DFT results

RbNbO3 (rubidium niobate) [No. 160]
functional: r²SCAN
total (electronic + ionic) dielectric constant: 19.9
experiment: RbNbO3 (Amm2): static permittivity = 76 (powder, 200 K, dielectric measurement)